Computed values

| compound | space group | system | theory | remark | top zone-centre optical mode [cm-1] | experiment |
|---|---|---|---|---|---|---|
| D019 Ni3Sn | - | ε = +2.4% along [1-100], all other strain components zero | r²SCAN | without LO-TO splitting | 262 | - |
| MgZn3S4 | P-43m | using the Zn3CdS4 cell parameters | r²SCAN | without LO-TO splitting | 347 | - |
| Cs2SnCl4Br2 | C2/m | - | r2SCAN+D3(BJ) | without LO-TO splitting | 288 | - |
| cinnabar HgTe | - | +1.2% shear, axes [11-20] and [0001] | PBEsol | without LO-TO splitting | 166 | HgTe (zinc blende, F-43m): highest zone-centre phonon = 116 cm⁻¹ (film, 1.5 K, resonant Raman scattering) |